Calculated properties

Formula & Symmetry & Case & Theory & Volume [Å³ per atom] & experiment \\
\hline
Zn4TeSe3 & P-43m & - & MACE-MPA-0 (machine-learned potential) & 25.3 & - \\
KNaPt4Se3S3 & Cm & +1.6% biaxial strain parallel to (001) & DFT-PBE & 24.6 & - \\
TiMoCN & P3m1 & +0.5% uniaxial strain along [0001] & DFT-PBE & 10.3 & - \\
Mo2AlNi & Pmm2 & at a pressure of 8 GPa & DFT-PBEsol & 13.4 & - \\
CoCuTe3 & C2/m & -1% biaxial strain parallel to (001) & rev-vdW-DF2 & 21.8 & - \\
γ-CuBr & - & +3% biaxial strain parallel to (001) & PET-OMAD-S (machine-learned potential) & 22.0 & unstrained CuBr (F-43m): volume 23.03 Å³/atom (diffraction) \\
Ba2TiSnO6 & P4/mmm & - & DFT (LDA) & 13.0 & - \\
In2Ga3P5 & C2 & - & DFT-PBEsol & 22.1 & - \\